DFT results

Within HSE, SiO$_2$(001) surface (P2$_1$/c) (4.1 Å film) is found to have an ionization energy of 9.55 eV. Experimentally, SiO2 (amorphous) has an ionisation energy of 9.4 eV.
MgZn$_2$WN$_4$(100) surface (I$\bar{4}$2m) (7.0 Å film) was studied in HISS, where its ionization energy equals 6.89 eV.
Within v2-sregTM, rock-salt SrPo(001) surface (6.8 Å film) is found to have an ionization energy of 4.70 eV.
Within r²SCAN, In$_2$HfCl$_2$Br$_4$(110) surface (C2/m) (11.7 Å film) is found to have an ionization energy of 6.52 eV.
Al$_2$CO(110) surface (I$\bar{4}$2d) (7.8 Å film) was studied in LAK, where its ionization energy equals 5.04 eV.
Within r2SCAN+SOC, BaLaS$_2$F(100) surface (P4/nmm) (4.2 Å film) is found to have an ionization energy of 5.48 eV.
ordered AgCl$_{0.5}$Br$_{0.5}$(110) surface (Fmm2) (8.1 Å film) was studied in LDA, where its ionization energy equals 6.00 eV.
Within vdW-DF2, the (10-11) surface of CaZn2P2 (P-3m1) (6.1 Å film) is found to have an ionization energy of 5.26 eV. Experiment gives CaZn2P2 (P-3m1) an ionisation energy of 5 eV (powder, photoelectron yield spectroscopy).
A sheet of MgCdI4 (P2/m) (1 layer) was studied in LDA, where its ionization energy equals 6.21 eV.
Within HSE, ordered Mg$_{0.5}$Cd$_{0.25}$Zn$_{0.25}$Se(100) surface (I$\bar{4}$2m) (11.8 Å film) is found to have an ionization energy of 6.65 eV.
Within GGA-PBEsol, GaSb(11$\bar{2}$0) surface (R$\bar{3}$m) (8.7 Å film) is found to have an ionization energy of 4.55 eV. In the lab, GaSb (F-43m) shows an ionisation energy of 4.76 eV.
SrH$_2$PbO$_2$Br$_2$(010) surface (Cm) (8.1 Å film) was studied in TM, where its ionization energy equals 5.64 eV.
Within optB86b-vdW, the (10-10) surface of Sr2CaO3 (P-3m1) (9.2 Å film) is found to have an ionization energy of 3.34 eV.
A 2D form of ordered W$_{0.5}$Mo$_{0.5}$SSe was studied in GGA-PBEsol (remark: doubtful), where its ionization energy equals 5.94 eV.
Within r²SCAN, BaLaNO(100) surface (Pca2$_1$) (11.1 Å film) is found to have an ionization energy of 2.03 eV.
A 2D form of ZrS$_2$ was studied in HSE, where its ionization energy equals 7.11 eV.